Simulation summary

formula  symmetry  case  method  remark  result  experiment
Pb2ZrTiO6  P4/mmm  -  DFT (PBE)  -  softest optical mode frequency at q = 0 (negative if unstable) -231.9 cm⁻¹; average ε_∞ 7.492; orientationally averaged refractive index in the long-wavelength limit 2.737  PbZr0.5Ti0.5O3 (alloy, P4mm): refractive index = 2.54 (film, ellipsometry at 633 nm); PbZr0.5Ti0.5O3 (perovskite, P4mm): electronic permittivity = 5.64 (film, spectroscopic ellipsometry)
rhombohedral ScInAl2O6  R3  -3% biaxial strain in (0001), no Poisson relaxation  DFT (PBE)  -  average electron effective mass 0.46 m_0  -
double perovskite Ba2ZnOsO6  -  -  rev-vdW-DF2  -  calculated band gap E_g 0.00 eV  -
cubic CsAlO2  Fd-3m  -  DFT (PBEsol)  doubtful  directionally averaged hole effective mass (harmonic mean) 1.671 m_0  -
trigonal Sn2Si6C7Ge  P3m1  +2.4% biaxial strain in (0001), no Poisson relaxation  GFN1-xTB (tight binding)  -  density of electronic states g(E) within roughly 0.4 eV on either side of the Fermi level 0.034 states/eV per atom; E_strained − E_unstrained 17.44 meV/atom; direction-averaged in-plane stress σ_ip (positive for tension) 8.572 GPa  -
trigonal PbGe7  P3m1  -  GFN1-xTB (tight binding)  -  density of electronic states g(E) within roughly 0.2 eV on either side of the Fermi level 0.112 states/eV per atom  -
orthorhombic BeGeF4  Pnma  -  SevenNet-l3i5 (machine-learned potential)  doubtful: it includes the strain energy of another functional's geometry  heat of formation -2.69 eV per atom  -
orthorhombic AuO2  Fmmm  (001) in-plane biaxial strain of +3%  r2SCAN+rVV10  -  lattice parameter a 3.121 Å; lattice parameter b 6.714 Å; c-axis lattice parameter 9.195 Å; mass density 7.892 g cm⁻³; mean nearest-neighbour (NN) spacing 1.975 Å; smallest first-neighbour distance of oxygen 1.975 Å  -
monoclinic LaCu2InO4  C2/m  -  r2SCAN meta-GGA  -  softest optical mode frequency at q = 0 (negative if unstable) 70.52 cm⁻¹  -
hexagonal Cu3O2Se  P-6m2  -  DFT-LDA  doubtful  density of electronic states g(E) within roughly 0.4 eV on either side of the Fermi level 0.510 states/eV per atom  -
monoclinic Ba2TiOF6  Cc  +3% strain applied along the [010] axis  DFT (PBEsol)  doubtful  directionally averaged hole effective mass (harmonic mean) 1.463 m_0  -
hexagonal In2GaAlSe6  P-6m2  -  DFT (PBE)  -  mass density 5.239 g cm⁻³; mean nearest-neighbour (NN) spacing 2.602 Å; lattice parameter a 4.231 Å; c-axis lattice parameter 16.36 Å; average first-shell bond length around the Se site 2.639 Å  -
rhombohedral LuAl3O6  R3  -  SCAN  -  calculated direct band gap 5.955 eV  -
tetragonal ordered Sc0.5Al0.5N  P4/mmm  -  SevenNet-l3i5 (machine-learned potential)  -  Hill shear modulus 139.4 GPa; polycrystalline Young's modulus (Hill) 344.8 GPa; elastic modulus C11 425.4 GPa; elastic modulus C12 85.47 GPa; elastic modulus C13 150.4 GPa; elastic modulus C33 342.5 GPa  -
trigonal TiSi3O8  P-3m1  P3m1 ordering, 20% unlike pairs  r2SCAN meta-GGA  doubtful: it includes the strain energy of another functional's geometry  heat of formation -3.03 eV per atom  -
hexagonal Li2MgSb  P63/mmc  -  PW91  -  heat of formation -0.35 eV per atom  -
orthorhombic ZrTi3Si2Ge2  Pmm2  at p = 4 GPa  DFT (PBE)  -  density of electronic states g(E) within roughly 0.2 eV on either side of the Fermi level 0.514 states/eV per atom  -
cubic CsRu2O6  Fd-3m  -  DFT (PBEsol)  -  density of electronic states g(E) within roughly 0.4 eV on either side of the Fermi level 0.734 states/eV per atom  -
orthorhombic B4N3P  Pmm2  -  GFN1-xTB (tight binding)  -  cell volume per atom 10.1 A^3/atom  -
monoclinic CdSnGe2O7  C2  +2% strain applied along the [100] axis  r2SCAN meta-GGA  -  lattice parameter a 7.051 Å; lattice parameter b 8.614 Å; c-axis lattice parameter 4.832 Å; mass density 5.655 g cm⁻³; mean nearest-neighbour (NN) spacing 1.817 Å; smallest first-neighbour distance of oxygen 1.738 Å  -
orthorhombic AuIn4  Ccce  (010) in-plane biaxial strain of -2%  vdW-DF2  -  density of electronic states g(E) within roughly 0.2 eV on either side of the Fermi level 0.508 states/eV per atom; direction-averaged in-plane stress σ_ip (positive for tension) -0.784 GPa  -
monoclinic Sc2GaAlN4  Cm  -  DFT-LDA  -  calculated direct band gap 1.410 eV  -
cubic Sr2HfZrO6  Fm-3m  -  DFT (PBE)  -  calculated direct band gap 3.558 eV  -
orthorhombic InB3N3P  Pmm2  -  revPBE+D3(BJ)  doubtful: the gap is so narrow that the bands may be inverted  average electron effective mass 0.60 m_0  -
WMoO6  Amm2  at 3 GPa  DFT (PBE)  -  cell volume per atom 14.1 A^3/atom  -
hexagonal NbN  P63mc  -  DFT (PBEsol)  -  density of electronic states g(E) within roughly 0.2 eV on either side of the Fermi level 0.295 states/eV per atom; mean Fermi velocity ⟨v_F⟩ 3.211 10⁵ m/s  -
monoclinic BaHgOSe  Pm  -  HSE06 hybrid DFT  doubtful: the step to a band edge, which was taken from another method's bands, may not hold here  calculated band gap E_g 0.52 eV  -
tetragonal Rb2CaZnF6  P4/mmm  -  DFT-LDA  -  Hill shear modulus 39.48 GPa; polycrystalline Young's modulus (Hill) 101.3 GPa; elastic modulus C11 153.8 GPa; elastic modulus C12 33.50 GPa; elastic modulus C13 40.66 GPa  -
tetragonal Sr3Sc3In2C2  P-4m2  -  DFT-LDA  -  cell volume per atom 22.9 A^3/atom  -
monoclinic ordered SnS0.25Se1.75  Pm  -  rev-vdW-DF2  doubtful: the gap is so narrow that the bands may be inverted  average electron effective mass 0.27 m_0  -
rhombohedral Mo3Cr3Si2  R32  -1.5% strain applied along the [0001] axis  DFT (PBE)  -  density of electronic states g(E) within roughly 0.2 eV on either side of the Fermi level 0.656 states/eV per atom; E_strained − E_unstrained 3.103 meV/atom; uniaxial stress (+ tensile, − compressive) -4.963 GPa  -
trigonal GaAlPAs  P3m1  (0001) in-plane biaxial strain of -1%  DFT (PBEsol)  -  average electron effective mass 0.31 m_0  -